rhombohedral PtAlO2 [R-3m, No. 166] by BEEF-vdW => atomic volume 10.8 Å^3/atom
cubic Hf3ZnN [Pm-3m, No. 221] by MACE-MPA-0 (machine-learned potential) => atomic volume 16.6 Å^3/atom
TaSn [I4/mmm] by GGA-PBEsol => atomic volume 22.1 Å^3/atom
MgCdSe2 [R3m], -1.2% uniaxial strain along [0001] by GGA-PBEsol => atomic volume 27.0 Å^3/atom
tetragonal Zr3RuZn2 [P4/mmm, No. 123] by HSEsol => atomic volume 17.5 Å^3/atom
SiO2 [Cc] by MACE-MPA-0 (machine-learned potential) => atomic volume 15.8 Å^3/atom [experiment: volume 14.74 Å³/atom (diffraction)]
HfPdAl2 [P4/mmm] by HSE => atomic volume 16.6 Å^3/atom
monoclinic selenium [C2/m, No. 12], under 3 GPa pressure by r²SCAN+D3(BJ) => atomic volume 25.1 Å^3/atom [experiment: Se (P21/c) at ambient pressure: volume 30.28 Å³/atom (diffraction)]
orthorhombic Mn2OsSi [Pmmm, No. 47], under biaxial strain of -1.2% in the (100) plane by MACE-MPA-0 (machine-learned potential) => atomic volume 12.0 Å^3/atom
monoclinic Tl4SSe [C2/m, No. 12] by r²SCAN+rVV10 => atomic volume 30.7 Å^3/atom
C2H3AgClN [P21/m], at 6 GPa by HSE06+D3(BJ) => atomic volume 10.7 Å^3/atom
La3LuNa4O4 [I4mm] by optPBE-vdW => atomic volume 27.5 Å^3/atom
hexagonal molybdenum tetraboride [P6_3/mmc, No. 194] by GGA-PBEsol => atomic volume 8.1 Å^3/atom
rhombohedral ZnAl [R-3m, No. 166] by HSE => atomic volume 15.8 Å^3/atom
monoclinic Ga3AlSbAs3 [Pm, No. 6] by r²SCAN => atomic volume 24.2 Å^3/atom
V3Mo2Pd [P4/mmm] by GGA-PBEsol => atomic volume 14.1 Å^3/atom
monoclinic CdZn3Se2Te2 [Cm, No. 8], under biaxial strain of +1.2% in the (001) plane by PET-MAD-S 1.6+D3(BJ) (machine-learned potential) => atomic volume 26.9 Å^3/atom
In2Ga4AlP7 [Imm2] by r²SCAN+rVV10 => atomic volume 21.6 Å^3/atom
cubic HfPdAgCd [F-43m, No. 216] by r²SCAN => atomic volume 17.9 Å^3/atom
Ag2GeTe2S [Cmc21] by DFT-LDA => atomic volume 26.4 Å^3/atom
monoclinic Mg4Se3Te [Cm, No. 8], uniaxial strain ∥ [010]: +0.5% by PET-OMAD-S (machine-learned potential) => atomic volume 27.8 Å^3/atom
trigonal Sc2InN3 [P-3m1, No. 164] by rSCAN => atomic volume 11.8 Å^3/atom
orthorhombic YSeI [Pmmn, No. 59], under biaxial strain of -1% in the (001) plane by MACE-MPA-0+D3(BJ) (machine-learned potential) => atomic volume 34.4 Å^3/atom
Sc2Sn [P63/mmc] by r²SCAN+rVV10 => atomic volume 22.5 Å^3/atom
monoclinic Ag4InBi3Sb4 [Pm, No. 6] by PET-OMat-S (machine-learned potential) => atomic volume 25.9 Å^3/atom
tetragonal Hf2Au3Cu [P4mm, No. 99] by MACE-MPA-0 (machine-learned potential) => atomic volume 17.8 Å^3/atom
rhombohedral Ti3TaC2 [R-3m, No. 166] by MACE-MPA-0 (machine-learned potential) => atomic volume 13.3 Å^3/atom
trigonal RbKZn2Sb2 [P-3m1, No. 164] by GGA-PBEsol => atomic volume 31.7 Å^3/atom
hexagonal TiMo3N4 [P-6m2, No. 187] by DFT-LDA => atomic volume 9.6 Å^3/atom
LiIO3 [P63] by optB88-vdW => atomic volume 13.3 Å^3/atom [experiment: volume 13.44 Å³/atom (diffraction)]
CdZn2S2Se [C222] by HSE => atomic volume 20.4 Å^3/atom
rhombohedral ScInSb2S6 [R3m, No. 160], under biaxial strain of +1.5% in the (0001) plane by r²SCAN+rVV10 => atomic volume 23.6 Å^3/atom